Benchmark for Pb8O5(PO4)2 (C2/m)

Volume: lab: 16.77 Å³/atom (diffraction) | calculated: r²SCAN+rVV10 16.61 Å³/atom